Q: What does MACE-MPA-0 (machine-learned potential) give for GaV₄Ge [P4/mmm]?
A: The G_Hill is 73.80 GPa, the polycrystalline Young's modulus (Hill) is 194.2 GPa, the c11 is 226.7 GPa, the c12 is 160.4 GPa, the c13 is 131.2 GPa and the c33 is 287.1 GPa.

Q: What does r2SCANh give for ordered InSb₀.₂₅P₀.₇₅ [Cm]?
A: The theoretical band-gap energy is 0.59 eV.

Q: What does DFT-PBEsol give for ordered AlP₀.₅As₀.₅ [Pmc2₁] (+0.5% uniaxial strain along [100])?
A: The average volume per atom is 21.7 Å³ per atom.

Task: estimate the PBEsol on HSE06 bands+SOC result for InGaZnO4 [R3m] (+1% biaxial strain in the (10-10) plane).
Answer: directionally averaged electron mobility at 300 K 330.7 cm²/(V s), average electron mobility μe parallel to the strain plane at 300 K 323.6 cm²/(V s) and electron mobility μe normal to the strain plane at 300 K 344.9 cm²/(V s)
Experimentally, InGaZnO4 (amorphous) has an electron mobility of 2.5 cm²/(V s) (Hall mobility, low-quality film (low laser fluence), as deposited, 3-5e19 carriers per cm3).

Task: estimate the vdW-DF3-opt2 result for Hf2WAu [P4/mmm].
Answer: formation energy from the elements -0.31 eV per atom

Task: estimate the DFT-PBEsol result for In₃AuCu₂Ni₃Pd₃ [P1̄].
Answer: S-wave velocity of the polycrystalline material 2.353 km/s and elastic-constant Debye temperature TD 323.1 K

Task: estimate the Stillinger-Weber (force field) result for ordered CdSe₀.₂Te₀.₈ [R3m] (-1% biaxial strain in the (0001) plane).
Answer: energy difference ΔE with respect to the unstrained lattice 1.804 meV atom⁻¹ and half-trace of the in-plane stress tensor (compression negative) -0.892 GPa

Task: estimate the hybrid DFT (HSE06) result for WSi₃O₈ [Immm] (remark: doubtful).
Answer: direction-averaged hole mass mh (harmonic mean) 2.026 mₑ

Task: estimate the PET-OMat-S (machine-learned potential) result for PdCu7 [Fm-3m].
Answer: vL (polycrystal) 4.731 km/s, S-wave velocity of the polycrystalline material 2.315 km/s and elastic-constant Debye temperature TD 335.0 K

Q: What does DFT (r2SCAN) give for Ru5RhAl6 [P4/mmm]?
A: The DOS within ~0.4 eV of EF is 0.630 states/eV per atom.

Q: What does hybrid DFT (HSE06) give for Mg3ZnSTe3 [R3m]?
A: The theoretical band-gap energy is 2.47 eV.

Q: What does DFT-PBEsol give for Ga₄Ti₂Lu [I4/mmm] (+2.4% uniaxial strain along [001])?
A: The DOS within ~0.2 eV of EF is 0.817 states/eV per atom, the energy difference ΔE with respect to the unstrained lattice is 4.309 meV atom⁻¹ and the uniaxial stress σ (positive in tension) is 3.350 GPa.

Task: estimate the DFT (r2SCAN) result for AgYBaS₂Se [Cmcm].
Answer: average volume per atom 25.7 Å³ per atom

Task: estimate the DFT (LDA) result for CaMgAg [I4mm].
Answer: average volume per atom 22.5 Å³ per atom

Q: What does DFT-PBEsol give for ZnBeTe₂ [Pmc2₁] (remark: doubtful)?
A: The me* is 0.31 mₑ.

Q: What does DFT-PBEsol give for CaZn2P2 [P-3m1] (+4.5% uniaxial strain along [11-20])?
A: The minimum optical phonon frequency ω_min at the Γ point (imaginary modes negative) is 84.73 cm⁻¹, the isotropic average of the lattice thermal conductivity tensor at 300 K is 5.615 W/mK, the lattice thermal conductivity κ⊥ (normal to c) at 300 K is 6.178 W/mK, the phonon thermal conductivity along the c-axis at 300 K is 4.489 W/mK and the orientation-averaged phonon thermal conductivity at 300 K for isotopically pure material is 5.773 W/mK.
As measured, unstrained CaZn2P2 (P-3m1) has a thermal conductivity of 3.3 W/(m K) (295 K, experimental lattice thermal conductivity).